First-principles data

Ba2Al2O5 (P4/mmm)
functional: DFT (PBEsol)
mean atomic volume: 13.1 Å³/atom

InGa3P2As2 (Cm, #8)
functional: DFT (PBEsol)
mean atomic volume: 22.6 Å³/atom

Hf4CO (Pmmm, #47)
functional: DFT (PBEsol)
mean atomic volume: 15.5 Å³/atom

beta-TeO2 (Pbca, #61), -4.5% biaxial strain in the (001) plane
functional: HSE06+D3
mean atomic volume: 14.9 Å³/atom
measured: unstrained TeO2 (Pbca): volume 15.36 Å³/atom (diffraction)

SbAlCl6 (C2/m, #12), +1% biaxial strain in the (010) plane
functional: rev-vdW-DF2
mean atomic volume: 29.5 Å³/atom

CSe2 (P4_2/mnm, #136), started as P41212
functional: PET-OMat-S+D3(BJ) (machine-learned potential)
mean atomic volume: 29.5 Å³/atom

Mg4SiGeO8 (F-43m, #216)
functional: PET-OMAD-S (machine-learned potential)
mean atomic volume: 9.8 Å³/atom

Cr2As (Fm-3m, #225)
functional: HSE06 hybrid DFT
remark: not the ground state; doubtful
mean atomic volume: 20.0 Å³/atom
measured: Cr2As (P4/nmm): volume 13.64 Å³/atom (diffraction)